Within GGA-PBE, fluorite-type PtSn2 is found to have an average volume per atom of 23.4 A^3/atom. When it is measured, the volume is 22.25 Å³/atom (diffraction).

AgCu2Sn [Pmm2] was studied in DFT-LDA, where its average volume per atom equals 15.1 A^3/atom.

AuP3Zn [C2/m] (ε_[100] = -1.5%, uniaxial) was studied in GGA-PBEsol, where its average volume per atom equals 17.8 A^3/atom.

Within non-SCC DFTB (tight binding), 3C-SiC [F-43m] (-1% uniaxial strain along [001]) is found to have an average volume per atom of 10.5 A^3/atom. In experiments on unstrained SiC (F-43m), the volume is 10.35 Å³/atom (diffraction).

Within PET-MAD-S 1.6+D3(BJ) (machine-learned potential), As2HgK4 [R-3m] is found to have an average volume per atom of 37.0 A^3/atom. Experimentally, As2HgK4 (R-3m) has a volume of 37.93 Å³/atom (diffraction).

Within rev-vdW-DF2, HfReS2Se2 [P-6m2] (+2.4% biaxial strain in the (0001) plane) is found to have an average volume per atom of 22.0 A^3/atom.

Within PBE+U, Mo2NaO8V [C2/c] is found to have an average volume per atom of 11.9 A^3/atom.

Al2AsGa2N3 [P3m1] was studied in GGA-PBE, where its average volume per atom equals 13.6 A^3/atom.

Within PET-MAD-S 1.6 (machine-learned potential), P2PbZn2 [P-4m2] is found to have an average volume per atom of 19.8 A^3/atom.

Within PET-OMAD-S (machine-learned potential), CdMg2O3 [C2/m] (ε_biax = +1.5% in the (100) plane) is found to have an average volume per atom of 10.8 A^3/atom.

Within revTPSS, ordered Ta0.5Nb0.5N [P-6m2] is found to have an average volume per atom of 10.8 A^3/atom.

HfSi8Ta3 [Amm2] was studied in PET-OMAD-S (machine-learned potential), where its average volume per atom equals 14.9 A^3/atom.

Within GGA-PBE, cubic O3SnSr [Pm-3m] is found to have an average volume per atom of 13.9 A^3/atom. Experimentally, O3SnSr (Pnma) has a volume of 13.07 Å³/atom (diffraction).

Within DFT-LDA, rutile O2W is found to have an average volume per atom of 10.8 A^3/atom. In the lab, O2W (P21/c) shows a volume of 11.09 Å³/atom (diffraction).

Within SevenNet-l3i5 (machine-learned potential), ZrVN2 [P4/mmm] is found to have an average volume per atom of 10.9 A^3/atom.

ZrTi3O8 [Pm] was studied in rigid-ion Morse (force field), where its average volume per atom equals 17.9 A^3/atom.

MgMnSe2 [P-4m2] (at 1.5 GPa) was studied in GGA-PBE, where its average volume per atom equals 25.0 A^3/atom.

ordered Ga0.5Al0.5P [P-4m2] (ε_biax = +1.5% in the (001) plane) was studied in GFN1-xTB (tight binding), where its average volume per atom equals 22.3 A^3/atom.

Within GGA-PBE, CuNi [I4_1/amd] (ε_biax = +1.5% in the (001) plane) is found to have an average volume per atom of 11.4 A^3/atom.

GaLuO3 [P6_3/mmc] was studied in TPSS (remark: doubtful), where its average volume per atom equals 12.0 A^3/atom.

Within PET-OMat-S (machine-learned potential), Pt3Cd3SnSb [Pm] (-2% biaxial strain in the (100) plane) is found to have an average volume per atom of 21.0 A^3/atom.

cuprite-type Au2O was studied in WC, where its average volume per atom equals 17.2 A^3/atom.

Within DFT-LDA, SnMoO5 [Amm2] (at 10 GPa) is found to have an average volume per atom of 12.9 A^3/atom.

Within r²SCAN, rock-salt ClRb [Fm-3m] (under an applied pressure of 4.5 GPa) is found to have an average volume per atom of 30.4 A^3/atom. In the lab, ClRb (Fm-3m) at ambient pressure shows a volume of 35.60 Å³/atom (diffraction).

Within rigid-ion Morse (force field), O4SiTi [Cmmm] (ε_biax = -0.75% in the (010) plane) is found to have an average volume per atom of 9.3 A^3/atom.

Within PBE+D3(BJ), Hf2TaS5Se [Cm] (-1.5% biaxial strain in the (001) plane) is found to have an average volume per atom of 20.3 A^3/atom.

Within GGA-PBE, HfO2 [Pca21] (-2.4% uniaxial strain along [010]) is found to have an average volume per atom of 11.1 A^3/atom. As measured, unstrained HfO2 (P21/c) has a volume of 11.53 Å³/atom (diffraction).

Bi2InGaO6 [P-6m2] was studied in GGA-PBEsol, where its average volume per atom equals 14.4 A^3/atom.

HfO4Si [Pmma] was studied in MACE-MPA-0 (machine-learned potential), where its average volume per atom equals 23.2 A^3/atom. In the lab, HfO4Si (I41/amd) shows a volume of 10.73 Å³/atom (diffraction).

WMoS2Se2 [P3m1] (+1% biaxial strain in the (0001) plane) was studied in GFN1-xTB (tight binding), where its average volume per atom equals 18.4 A^3/atom.

Within EAM (force field), FeTi [Pm-3m] (under an applied pressure of 2 GPa) is found to have an average volume per atom of 13.9 A^3/atom. Measurements on FeTi (Pm-3m) at ambient pressure find a volume of 13.18 Å³/atom (diffraction).

Within SCAN, Ta [Im-3m] is found to have an average volume per atom of 17.6 A^3/atom. In experiments on it, the volume is 18.01 Å³/atom (diffraction).